Formula; Symmetry; Method; r2SCAN electronic dielectric constant; observed
Ba2AgInTe4; I-42m; DFT-r2SCAN; 8.47; -
Pd2S3; No. 59; DFT-r2SCAN; 9.83; -
BeIn15As15Te; No. 8; DFT-r2SCAN; 11.97; -
ScGaO3; No. 12; DFT-r2SCAN; 3.85; -
CsWO3F; P-6; DFT-r2SCAN; 3.28; -
lithium gallate; No. 62; DFT-r2SCAN; 3.62; LiGaO2 (Pna21): electronic permittivity 3.03 (along a, by spectroscopic ellipsometry)